Simulation summary

[WC] PbMg3SeTe3 in Pmm2, orthorhombic: computed VBM–CBM gap = 1.30 eV
[evGW0@PBEsol] GeSiC2 in P-4m2, at 8 GPa: computed VBM–CBM gap = 2.31 eV
[MS-PBEl] VZn3Cu2 in P4/mmm: computed VBM–CBM gap = 0.00 eV
[DFT-PBEsol] spinel titanium(IV) sulfide, [110]–[001] shear strain: +4.5%: computed VBM–CBM gap = 0.00 eV; vs experimental value: TiS2 (P-3m1): band gap = 0.3 eV (give or take 0.1, an indirect gap, at an unstated temperature, by angle-resolved photoemission, on a nearly stoichiometric sample)
[r2SCAN+SOC] calcium zinc aluminum germanide Ca3ZnAl3Ge2 in P-62m, hexagonal: computed VBM–CBM gap = 0.00 eV
[HISS] Li-Rh-In compound Li2RhIn in F-43m, cubic: computed VBM–CBM gap = 0.00 eV
[r2SCAN+D3(BJ)] Ti4In3 in P6/mmm: computed VBM–CBM gap = 0.00 eV
[TM] wurtzite-derived Mg2PN3, (100) plane strained biaxially by -1%: computed VBM–CBM gap = 3.78 eV; vs experimental value: unstrained Mg2PN3 (Cmc21): band gap = 5.3 eV (powder, N K-edge X-ray emission and absorption spectroscopy)